Calculated properties

GFN1-xTB (tight binding) predicts that HfTiV<sub>2</sub>N<sub>4</sub> (hafnium titanium vanadium nitride) (Pmm2) (+1.6% uniaxial strain along [001]) has a ΔE vs. the undeformed cell of 1.950 meV/atom and a longitudinal stress in uniaxial tension (+) or compression (−) of 3.437 GPa.

HSE06 hybrid DFT gives InB<sub>3</sub>N<sub>4</sub> (Amm2) a calculated E<sub>g</sub> (direct) of 1.964 eV.

Stillinger-Weber (force field) gives CdZn<sub>2</sub>HgSe<sub>3</sub>Te (Cc) a V/N of 26.7 Å³/atom.

PBE+U predicts that EuHf<sub>3</sub>Mn<sub>4</sub>Ge<sub>4</sub> (europium hafnium manganese germanide) (Pm) has a total magnetic moment per atom of 0.00 Bohr magnetons per atom.

DFT (PBEsol) gives NiAg<sub>2</sub>CuO<sub>4</sub> (nickel silver copper oxide) (P2/m) (-1% biaxial strain in the (001) plane) a calculated bandgap of 0.00 eV.

rVV10 gives C28H16N2 (C2/c) (at 6 GPa) (remark: without LO-TO splitting) a maximum zone-center phonon frequency (no LO-TO splitting) of 3213 cm^-1.

DFT-LDA predicts that iridium(IV) fluoride (Fdd2) has a total magnetic moment per atom of 0.20 Bohr magnetons per atom.

DFT (PBEsol) gives RbIrSbO<sub>6</sub> (P312) (+5.4% shear strain between [11-20] and [0001]) a D(E) averaged from about 0.2 eV below to about 0.2 eV above E<sub>F</sub> of 0.654 states/eV per atom, a spin polarisation in the vicinity of the Fermi level of 36.23 % and a largest on-site spin moment of 0.744 Bohr magnetons.

HSEsol gives Sc<sub>6</sub>SnGeS<sub>4</sub> (C2/m) a calculated bandgap of 0.00 eV.

HSE06+D3(BJ) gives dibarium nitride (R-3m) a V/N of 33.0 Å³/atom. Experiment gives it a volume of 35.03 Å³/atom (293 K, diffraction).

r2SCAN meta-GGA predicts that Mg<sub>2</sub>LaTaO<sub>6</sub> (magnesium lanthanum tantalum oxide) (R-3) has a ΔH<sub>f</sub> of -3.20 eV/atom.

rSCAN predicts that ScV<sub>2</sub> intermetallic (P6/mmm) has a V/N of 16.4 Å³/atom.

r2SCAN+rVV10 gives LiNbO3-type magnesium titanium trioxide (R3c) (+2.25% uniaxial strain along [1-100]) a hole effective mass (harmonic mean over directions) of 2.073 m₀.

HSE06 hybrid DFT predicts that Pt<sub>2</sub>MoS<sub>6</sub> (platinum molybdenum sulfide) (C2/m) (remark: doubtful: it includes the strain energy of another functional's geometry) has a ΔH<sub>f</sub> of -0.41 eV/atom.

r2SCAN meta-GGA predicts that NbNi<sub>2</sub>CoAl<sub>2</sub> intermetallic (Pmma) has a D(E) averaged from about 0.4 eV below to about 0.4 eV above E<sub>F</sub> of 0.625 states/eV per atom.

HSE06 hybrid DFT gives monoclinic Pb6SSeTe4 (Cm, No. 8) a lattice parameter along the a axis of 19.65 Å, a unit-cell parameter b of 4.498 Å, a cell parameter along the c axis of 9.092 Å, a volumetric mass density of 7.925 g/cm3, a mean nearest-neighbour distance of 3.076 Å and an angle between the a and c axes of the conventional cell of 103.6 °.

DFT (PBEsol) gives Cs3Nb2S11 (C2/c) an average distance from the Cs site to its first coordination shell of 3.686 Å.

r2SCAN meta-GGA predicts that YNi<sub>2</sub>Sb (yttrium nickel antimonide) (P6<sub>3</sub>/mmc) has a D(E) averaged from about 0.2 eV below to about 0.2 eV above E<sub>F</sub> of 0.709 states/eV per atom.

DFT (PBEsol) gives SnPb<sub>4</sub>S<sub>5</sub> (tin lead sulfide) (R-3m) a V/N of 25.3 Å³/atom.

DFT (PBEsol) gives Pb<sub>4</sub>SSe<sub>2</sub>Te (I-42m) (remark: doubtful) a conduction-band effective mass of 0.46 m₀.

non-SCC DFTB (tight binding) predicts that coesite (silicon(IV) oxide) (+1% biaxial strain in the (100) plane) has a V/N of 11.1 Å³/atom. As measured, unstrained SiO2 (C2/c) has a volume of 11.38 Å³/atom (diffraction).

HSEsol gives TlIF<sub>6</sub> (R-3m) an E<sub>onset</sub> (α = 10 μm⁻¹) of 4.870 eV, a spectral reflectance at 589 nm of 7.334 %, an index of refraction n for 589 nm light of 1.743, a 589 nm extinction coefficient of 0.000, an index of refraction n for 193 nm light of 1.496 and a 193 nm extinction coefficient of 0.028.

TM gives In<sub>5</sub>GaNAs<sub>5</sub> (Cm) a calculated bandgap of 0.00 eV.

rev-vdW-DF2 gives W2MoSe3STe2 (P1) (P1 order with 38% unlike pairs) a V/N of 21.9 Å³/atom.

r2SCAN+D3(BJ)-ATM+SOC gives K2TaAlO6 (P4/mmm) (P4/mmm order with 67% unlike pairs) a D(E) averaged from about 0.4 eV below to about 0.4 eV above E<sub>F</sub> of 0.633 states/eV per atom and a ΔE relative to the Fm-3m configuration of 18.41 meV/atom.

DFT (PBEsol) gives ZrPd2Ga (P63/mmc) a ΔH<sub>f</sub> of -0.78 eV/atom.

PET-OMAD-S (machine-learned potential) gives SrLaCuS<sub>3</sub> (strontium lanthanum copper sulfide) (Cmcm) (+1.6% uniaxial strain along [010], other dimensions held) a ΔE vs. the undeformed cell of 1.094 meV/atom and a longitudinal stress in uniaxial tension (+) or compression (−) of 0.968 GPa.

r2SCAN meta-GGA gives TiCoGe (titanium cobalt germanide) (P6<sub>3</sub>mc) a D(E) averaged from about 0.2 eV below to about 0.2 eV above E<sub>F</sub> of 0.878 states/eV per atom, an isotropic shear modulus μ (Hill approximation) of 72.39 GPa, a polycrystalline Young's modulus (Hill) of 189.4 GPa, a total energy with respect to the P-62m structure of 51.36 meV/atom, a ν<sub>H</sub> of 0.308 and a polycrystalline longitudinal sound velocity of 6.029 km s⁻¹.

HSE06 hybrid DFT predicts that AgGa2PSe2 (I-4m2) (-0.5% biaxial strain in the (001) plane) has a calculated bandgap of 1.34 eV.

PET-MAD-S 1.6 (machine-learned potential) predicts that Ca<sub>2</sub>HfSe<sub>4</sub> (calcium hafnium selenide) (I4/mmm) has a V/N of 27.7 Å³/atom.

PET-MAD-S 1.6+D3(BJ) (machine-learned potential) gives ordered Al<sub>0.5</sub>Ga<sub>0.5</sub>N (P3m1) (P3m1 order with 12% unlike pairs) an energy difference ΔE with respect to the P3m1 arrangement having 25% dissimilar-atom pairs of 0.267 meV/atom.

r2SCAN meta-GGA predicts that Ta3Co3Cu4 (P3m1) has a total magnetic moment per atom of 0.54 Bohr magnetons per atom.